Computed values

Compound, Space group, Case, Functional, Remark, Result, expt.
Y3Ru2Pt, P4/mmm, -, r²SCAN+rVV10, -, density of states within about 0.2 eV of the Fermi level 0.367 states/eV per atom, -
In4AlP5, I-4m2, -, B3PW91, -, theoretical band gap 2.12 eV, "Al0.2In0.8P (P63mc): band gap 1.8 eV (nanostructure, 300 K, broad cathodoluminescence peak assigned to the shell)"
NiAuCu₂Sn₈ intermetallic, "I4/mmm, tetragonal", -, DFT (r2SCAN), -, lowest optical phonon at the zone centre (negative if imaginary) 54.10 cm⁻¹, -
LaCeIr₂Ga₆ intermetallic, "Amm2, orthorhombic", "biaxially strained by +2% in the (001) plane, cell otherwise fixed", SOGGA, -, "density of states within about 0.2 eV of the Fermi level 1.015 states/eV per atom; energy relative to the unstrained cell 9.403 meV/atom; mean in-plane stress, positive in tension 3.826 GPa", -
Mn3FeNi2, P4/mmm, -, SevenNet-l3i5 (machine-learned potential), doubtful: it relaxed to a cell whose proportions differ from the given one's by over 8%, shear modulus (Hill average) 60.06 GPa; Young's modulus (Hill average) 167.6 GPa; elastic constant C11 328.4 GPa; elastic constant C12 311.3 GPa; elastic constant C13 206.7 GPa; elastic constant C33 328.8 GPa, -
Ta₂Mo₃Ni intermetallic, "R3̄m, rhombohedral", -, DFT-PBEsol, -, theoretical band gap 0.00 eV, -
ordered Si₀.₅Sn₀.₅, "Pnnm, orthorhombic", -, DFT-PBEsol, -, volume 26.6 Å³ per atom, -
MoAs₂ (molybdenum diarsenide), "C2/m, monoclinic", initial structure: C2/m, PET-OMAD-S (machine-learned potential), -, bulk modulus 144 GPa, -
hafnium niobium nitride HfNbN₂, "P6₃/mmc, hexagonal", -, optPBE-vdW, -, volume 11.3 Å³ per atom, -
GaBr₂I, "P6₃/mmc, hexagonal", "biaxially strained by -1.5% in the (112̄0) plane, cell otherwise fixed", PET-OMat-S (machine-learned potential), -, "energy relative to the unstrained cell 2.526 meV/atom; mean in-plane stress, positive in tension -0.640 GPa", -
KGaO₂ (potassium metagallate), "I4̄2d, tetragonal", -, PET-OMAD-S (machine-learned potential), -, lowest optical phonon at the zone centre (negative if imaginary) 92.20 cm⁻¹, -
Cs₂TaSI₅, "I4mm, tetragonal", -, DFT (r2SCAN), -, volume 42.9 Å³ per atom, -